DFT results

Ruddlesden-Popper La2CoO4 [I4/mmm] | PBEsol (remark: doubtful) | atomic volume 12.8 A^3/atom [measured: La2CoO4 (Cmce): volume = 13.50 Å³/atom (diffraction)]
HfTi7N8O4 [Imm2] | PBEsol | atomic volume 14.3 A^3/atom
Sc3CoAl3Ge2 [P-62m] | HSE06 | atomic volume 16.7 A^3/atom
Re2CrMn3 [R-3m] | HSE12s | atomic volume 11.6 A^3/atom